DFT results

Q: What does r2SCAN give for rock-salt PbS (remark: without LO-TO splitting)?
A: The highest zone-center phonon frequency is 42 cm-1.
As measured, PbS (Fm-3m) has a highest zone-centre phonon of 65.04 cm⁻¹ (300 K, zone-centre TO phonon).

Q: What does PBEsol give for double perovskite LiBa2ReO6 [Fm-3m, cubic]?
A: The formation energy is -2.45 eV/atom.